Calculated properties

PdSe (palladium(II) selenide) (space group P4₂/mbc, #135) by HSE06 hybrid DFT -> calculated bandgap energy 0.92 eV; vs lab value: PdSe (B34, P42/m): band gap 0.2 eV (polycrystal, thermal gap, n-type)
Zr₂₅Ni₂Br₄₈ (space group R3m, #160) by r²SCAN+rVV10 -> calculated bandgap energy 0.42 eV
Mg₄C₃N₆Cl₂ (space group P3̄m1, #164) by HSE06 hybrid DFT -> calculated bandgap energy 5.38 eV
ScRh2Ga (space group Fm-3m) by r2SCAN meta-GGA -> calculated bandgap energy 0.00 eV
rhombohedral perovskite lanthanum cobalt oxide by r²SCAN+U -> calculated bandgap energy 1.65 eV; vs lab value: band gap 0.3 eV (at an unstated temperature, by optical conductivity)
W₂Cu₉Rb₉S₁₃ (space group P2₁, #4) by HSE06 hybrid DFT -> calculated bandgap energy 0.37 eV
Sb₂O₅ (diantimony pentoxide) (space group C2/c, #15), start: r²SCAN by GW (G₀W₀@r²SCAN) -> calculated bandgap energy 3.40 eV; vs lab value: Sb2O5 (phase not stated): band gap 3.0 eV (anodic passive film on the metal)
TaO(PO₄) (tantalum oxyphosphate) (space group P4/n, #85) by HSE06 hybrid DFT -> calculated bandgap energy 5.55 eV
In₂C₃N₆ (space group P6₃/mcm, #193) by HSE06 hybrid DFT -> calculated bandgap energy 1.76 eV
Lu₂Sr₃Si₃O₁₂ (space group Ia3̄d, #230) by HSE06 hybrid DFT -> calculated bandgap energy 5.20 eV
CuBeAl2GeAs3S2 (space group C222) by HSE06 hybrid DFT -> calculated bandgap energy 1.65 eV
Al₂BeSiN₄ (space group Pna2₁, #33) by HSE06 hybrid DFT -> calculated bandgap energy 6.17 eV
As₄S₃ (tetraarsenic trisulfide) (space group P2₁3, #198) by HSE06 hybrid DFT -> calculated bandgap energy 2.89 eV
Co₃Mn₂Sb₄ (space group P4₂/m, #84) by r2SCAN meta-GGA -> calculated bandgap energy 0.00 eV
PdCs₂O₂ (space group I4/mmm, #139) by HSE06 hybrid DFT -> calculated bandgap energy 2.07 eV
ZnAl2ZrN4 (space group Pc) by r2SCAN meta-GGA -> calculated bandgap energy 3.37 eV
AlCsTe₂ (space group C2/m, #12) by r²SCAN+rVV10 -> calculated bandgap energy 2.19 eV
Be2PoTe (space group Pna21) by DD-r²SCANH with spin-orbit coupling -> calculated bandgap energy 2.35 eV
GaCoMgO₄ (space group Imma, #74) by HSE06 hybrid DFT -> calculated bandgap energy 4.00 eV
Ga₅V₄O₁₆(PO₄)·H₂O (space group P1, #1) by DD-RSH-CAM with spin-orbit coupling -> calculated bandgap energy 8.01 eV
Sn₁₅TcGe₈Si₇Te (space group P1, #1) by HSE06 hybrid DFT -> calculated bandgap energy 0.00 eV
HgOS (space group P1, #1) by HSE06 hybrid DFT -> calculated bandgap energy 2.75 eV
GaInNa₂Ge₄N₈ (space group P1, #1) by r²SCAN+rVV10 -> calculated bandgap energy 1.90 eV
Cu₂BaSiTe₂Se₂ (space group P3₁21, #152) by HSE06 hybrid DFT -> calculated bandgap energy 1.94 eV